{"formula": "BaTbMn2O6", "sg": "Cmmm", "xc": "PBE+U", "heat of formation [eV/atom]": -2.7}
{"formula": "Ni3Pd2Co", "sg": "Amm2, No. 38", "case": "(001) in-plane biaxial strain of -3.6%, no out-of-plane cell relaxation", "xc": "PBE", "total magnetic moment per atom [μB/atom]": 0.7}
{"formula": "Sn4MgO5", "sg": "R3m, No. 160", "xc": "PBE", "volumetric mass density [g/cm^3]": 4.933, "nearest-neighbor distance averaged over all atoms [Å]": 2.159, "a-axis lattice constant [Å]": 3.356, "avg. NN distance at the Sn site (4 neighbors) [Å]": 2.483}
{"formula": "orthorhombic GeS", "case": "(100) in-plane biaxial strain of -1.5%, no out-of-plane cell relaxation", "xc": "rev-vdW-DF2", "nearest-neighbor distance averaged over all atoms [Å]": 2.451, "minimum distance from S to its nearest neighbors [Å]": 2.451, "maximum distance from S to its first-shell neighbors [Å]": 2.464}
{"formula": "AlIn2N3", "sg": "P3m1, No. 156", "case": "-1% isotropic strain within the (0001) plane", "xc": "PBE", "a-axis lattice constant [Å]": 3.382, "c lattice constant [Å]": 16.90, "volumetric mass density [g/cm^3]": 5.922, "nearest-neighbor distance averaged over all atoms [Å]": 2.027, "minimum distance from Al to its nearest neighbors [Å]": 1.881, "maximum distance from Al to its first-shell neighbors [Å]": 2.026}
{"formula": "ZnSnO3", "sg": "C2/m", "xc": "rigid-ion Morse (force field)", "remark": "without LO-TO splitting", "highest-frequency Γ mode without LO–TO splitting [1/cm]": 786}
{"formula": "MoZrGeSi3", "sg": "Amm2, No. 38", "xc": "PET-MAD-S 1.6 (machine-learned potential)", "G_Hill [GPa]": 101.0, "Hill-averaged Young's modulus [GPa]": 245.5}
{"formula": "MnBi2Se4", "case": "sheet", "xc": "r²SCAN", "highest spin moment of any atom [μ_B]": 4.330}
{"formula": "ordered GeHf0.5Ti0.5O3", "sg": "Fm-3m, No. 225", "xc": "HSE06", "computed smallest valence-to-conduction band gap at the same k-point [eV]": 2.954}
{"formula": "ordered AuGaS0.5Se1.5", "sg": "P3m1, No. 156", "xc": "PBE+D3(BJ)", "mean atomic volume [Å³/atom]": 23}
{"formula": "PdFe", "sg": "R-3m, No. 166", "xc": "PBE", "total magnetic moment per atom [μB/atom]": 1.6, "experiment": "PdFe (alloy, Fm-3m): saturation moment per atom = 1.685 μB (magnetic induction)"}
{"formula": "GeSi7", "sg": "P3m1", "xc": "LDA", "computed E_gap [eV]": 0.3}